Simulation summary

In the lab, Sn3Y5 (P63/mcm) shows a = 8.902, c = 6.536 Å (hexagonal, hP16).
Task: estimate the r2SCAN result for hexagonal Sn3Y5 (P63/mcm).
Answer: lattice parameter along the a axis 8.958 Å and lattice parameter c 6.600 Å

In the lab, LuNiC2 (Amm2) shows a = 3.451, b = 4.479, c = 5.986 Å (single crystal, 298 K, single-crystal XRD, on the paper's own axes).
Task: estimate the revPBE+D3 result for LuNiC2 (Amm2).
Answer: lattice parameter along the a axis 3.394 Å, lattice parameter b 4.464 Å and lattice parameter c 5.920 Å

Measurements on PbMoO4 (I41/a) find a = 5.47, c = 12.18 Å (scheelite).
Task: estimate the revTPSS result for scheelite-type lead molybdate.
Answer: lattice parameter along the a axis 5.463 Å and lattice parameter c 12.062 Å

When Ba2MgWO6 (Fm-3m) is measured, a = 8.112 Å (diffraction).
Task: estimate the HSEsol result for double perovskite barium magnesium tungstate (Fm-3m).
Answer: lattice parameter along the a axis 8.032 Å

In experiments on Ge3N4 (P63/m), a = 8.032, c = 3.078 Å (β).
Q: What does r²SCAN-L give for phenacite-type germanium nitride?
A: The lattice parameter along the a axis is 8.067 Å and the lattice parameter c is 3.090 Å.

Measurements on Ba2YTaO6 (Fm-3m) find a = 8.435 Å (diffraction).
Q: What does HSEsol give for double perovskite barium yttrium tantalate (Fm-3m)?
A: The lattice parameter along the a axis is 8.378 Å.

When LaSe (Fm-3m) is measured, a = 6.067 Å (fcc).
Q: What does B3LYP give for rock-salt LaSe (Fm-3m)?
A: The lattice parameter along the a axis is 6.173 Å.

Experimentally, As (R-3m) has a = 3.76, c = 10.555 Å (powder, 298 K).
Q: What does vdW-DF3-opt2 give for gray arsenic?
A: The lattice parameter along the a axis is 3.803 Å and the lattice parameter c is 10.539 Å.